First-principles data

| Formula | Symmetry | System | lab value | Functional | Remark | Result |
|---|---|---|---|---|---|---|
| ZnHg2CdTe4 | P-4m2 | - | - | r²SCAN | - | elastic Debye temperature 158.6 K |
| ZrSnPtS6 | P3m1 | +1% biaxial strain in the (0001) plane | - | LDA | - | computed smallest direct gap 1.177 eV |
| Bi2PrZn3 | P-3m1 | - | - | PBEsol+SOC | - | density of states within about 0.2 eV of the Fermi level 1.413 states/eV per atom; largest spin moment on one atom 2.045 μB; largest orbital moment on one atom, in size 2.146 μB |
| PdCrS4 | P2/m | - | - | r2SCAN+rVV10 | - | density of states within about 0.2 eV of the Fermi level 0.399 states/eV per atom; spin polarisation near the Fermi level 38.97 %; largest spin moment on one atom 2.783 μB |
| Co5Ge | Cmmm | - | - | BEEF-vdW | - | magnetic moment 1.14 μB/atom |
| BiMoN3 | Ama2 | +2% uniaxial strain along [100] | - | RS-DDH | - | computed band gap 1.18 eV |
| SrAsH | R3m | +1.5% biaxial strain in the (0001) plane, other dimensions held | - | r2SCAN-L | - | electron effective mass 0.40 m_e |
| AuV8 | I4/mmm | uniaxial ε_[001] = +2%, ε_⊥ = 0 | - | MACE-MPA-0 (machine-learned potential) | - | energy relative to the unstrained cell 4.223 meV/atom; uniaxial stress, positive in tension 4.816 GPa |
| CoLiRbSe2 | I-4m2 | - | - | LDA | not the ground state | magnetic moment 0.50 μB/atom |
| ZrP2O6H2 | P-3m1 | (0001) in-plane biaxial strain of +1.6%, no out-of-plane cell relaxation | - | HSE06+BSE | - | binding energy of the lowest direct exciton 1.160 eV; refractive index at 589 nm with excitons 1.817 |
| TaBiSr2O6 | Fm-3m | - | - | HSE06 | - | computed band gap 3.31 eV |
| Ga2Ir2Fe2TiZr | P-4m2 | P-4m2-type order, 100% pairs of dissimilar atoms | - | PBEsol | - | volume 13.8 Å³/atom |
| C6H6N4O2 | P-1 | - | volume = 9.31 Å³/atom (153 K, diffraction) | rVV10 | - | volume 9.1 Å³/atom |
| HfGeSe4 | I41/a | - | - | PBEsol | - | volume 22.3 Å³/atom |
| Ca3AsClBr2 | P4/mmm | - | - | PBEsol | - | volume 28.0 Å³/atom |
| La3Au2 | P4/mbm | - | - | LDA (VWN) | - | density of states within about 0.2 eV of the Fermi level 1.202 states/eV per atom |
| C4H8N2O4 | C2/m | - | - | HSE06+D3(BJ) | - | formation energy -0.59 eV/atom |
| Zn2AgMgSe4 | C2 | - | - | r²SCAN | - | volume 24.5 Å³/atom |
| W2MoTa | Fm-3m | - | - | PET-MAD-S 1.6 (machine-learned potential) | - | lowest optical phonon at the zone centre (negative if imaginary) 154.1 cm⁻¹ |
| Al3NiPt2 | P-4m2 | at a pressure of 4 GPa | - | PBEsol | - | density of states within about 0.2 eV of the Fermi level 0.489 states/eV per atom |
| SnCu2SrSb2 | P-3m1 | - | - | r²SCAN | - | formation energy -0.31 eV/atom |
| Nb6InGa | Pm-3 | -1.2% uniaxial strain along [111] | - | PET-OMAD-S (machine-learned potential) | - | volume 17.5 Å³/atom |
| CsICl6 | R-3 | - | - | r²SCAN | doubtful: two programs disagree under PBEsol | hole mass (harmonic mean over directions) 2.094 m_e |
| ZrTa2Si2 | P4/mbm | - | - | MACE-MPA-0 (machine-learned potential) | - | elastic constant C44 140.1 GPa; Poisson's ratio (Hill average) 0.225; longitudinal speed of sound in a polycrystal 5.479 km/s; transverse speed of sound in a polycrystal 3.264 km/s; elastic Debye temperature 423.5 K |